Simulation summary

formula	space group	system	functional	result	measured
lithium hexafluorophosphate	R-3	-	PET-OMAD-S (machine-learned potential)	frequency of the lowest Γ-point optical mode (negative values denote imaginary frequencies) 72.74 1/cm	-
platinum	-	-	PBEsol	crystallographic density D$_x$ 21.64 g/cm3; mean nearest-neighbour distance 2.767 Å; cell parameter a 3.913 Å; avg. NN distance at the Pt site (12 neighbors) 2.767 Å	density = 21.4 g/cm³ (fcc, 293 K), a = 3.924 Å (291 K, X-ray diffraction)
ordered ZnSe$_{0.5}$Te$_{0.5}$	R3m	-	PBE0@PBE	calculated lowest direct bandgap 2.146 eV	ZnSe0.5Te0.5 (alloy, F-43m): band gap = 2.12 eV
α-elemental tantalum	-	(001) plane strained biaxially by -0.5%	r2SCAN	density of states within about 0.2 eV of the Fermi energy 1.247 states/eV per atom; Fermi-surface average of v$_F$ 6.218 10⁵ m/s; unscreened plasma energy averaged over polarisation directions 8.901 eV; Drude ħω_p (ab-plane component) 8.945 eV; intraband plasma energy for polarisation parallel to the c axis 8.813 eV; ρ$_{0λ}$ averaged over transport directions 4.311 10⁻¹⁶ Ω m²	unstrained Ta (Im-3m): plasma energy = 6.2 eV, plasma energy = 7.2 eV (295 K, Drude fit)